Calculated properties

At the rigid-ion Morse (force field) level, NiZnTi2O6 (R3) (-1% uniaxial strain along [1-100]) shows an atomic volume of 10.3 A^3/atom. In the lab, Rh (Fm-3m) shows a volume of 13.75 Å³/atom (diffraction). At the GFN1-xTB (tight binding) level, Rh (Fm-3m, No. 225) shows an atomic volume of 14.2 A^3/atom. At the PET-OMAD-S (machine-learned potential) level, Pb₅STe₄ (I4/mmm, No. 139) shows an atomic volume of 32.0 A^3/atom. According to LAK, Hf₂TiSiO₈ (I-4m2, No. 119) has an atomic volume of 11.6 A^3/atom. According to DFT-LDA, TeSe (P3221) (-1.6% biaxial strain in the (0001) plane) has an atomic volume of 26.9 A^3/atom. At the GGA-PBE level, GaAlN2 (P3m1) (at 0.5 GPa) shows an atomic volume of 11.2 A^3/atom. According to DFT-LDA, PtPd₂ (Immm, No. 71) has an atomic volume of 14.4 A^3/atom. According to GGA-PBEsol, Ba₄BiSb (Cmmm, No. 65) has an atomic volume of 44.3 A^3/atom. According to GGA-PBEsol, TaVSe₅ (I4mm, No. 107) has an atomic volume of 36.2 A^3/atom. At the GGA-PBEsol level, YPt2Si2 (P4/nmm) shows an atomic volume of 16.9 A^3/atom. According to DFT-LDA, SrCaSn₂O₆ (Imm2, No. 44) has an atomic volume of 12.5 A^3/atom. According to GGA-PBEsol, InBN2 (P3m1) (at 4 GPa) has an atomic volume of 10.1 A^3/atom. According to GGA-PBE, SnSiO₄ (C222₁, No. 20) has an atomic volume of 17.4 A^3/atom. At the vdW-DF-cx level, In₂Ga₂As₃Bi (P3m1, No. 156) shows an atomic volume of 28.6 A^3/atom. As measured, Ba2TiO4 (P21/c) has a volume of 17.61 Å³/atom (diffraction). At the WC level, Ba₂TiO₄ (I4/mmm, No. 139) shows an atomic volume of 15.1 A^3/atom. At the PET-OMat-S+D3(BJ) (machine-learned potential) level, HfZr2TiO8 (Pm) shows an atomic volume of 11.3 A^3/atom. Experimentally, unstrained SiO2 (P3121) has a volume of 12.62 Å³/atom (diffraction). According to Vashishta (force field), SiO₂ (Pna2₁, No. 33) (biaxially strained by -3% in the (001) plane) has an atomic volume of 13.4 A^3/atom. At the PET-MAD-S 1.6 (machine-learned potential) level, K₂PbSnF₆ (P4/mmm, No. 123) shows an atomic volume of 21.0 A^3/atom. According to PBE+D3(BJ), Pb₂HgI₆ (P3m1, No. 156) has an atomic volume of 39.6 A^3/atom. At the PET-OMat-S+D3(BJ) (machine-learned potential) level, CuAu-ordered Ga2PAs (P-4m2) (+1% uniaxial strain along [001]) shows an atomic volume of 21.6 A^3/atom. At the PET-OMat-S (machine-learned potential) level, SrBaRhO₄ (I4mm, No. 107) shows an atomic volume of 14.9 A^3/atom. At the GGA-PBEsol level, GeSiN₂O (Cc, No. 9) shows an atomic volume of 12.9 A^3/atom. Experimentally, unstrained YTaO4 (P2/c) has a volume of 12.25 Å³/atom (diffraction). At the GGA-PBEsol level, M'-YTaO₄ (+2% axial strain in the [001] direction) shows an atomic volume of 12.2 A^3/atom. At the PET-OMat-S (machine-learned potential) level, GaGeSbTe₄ (I-4m2, No. 119) shows an atomic volume of 30.0 A^3/atom.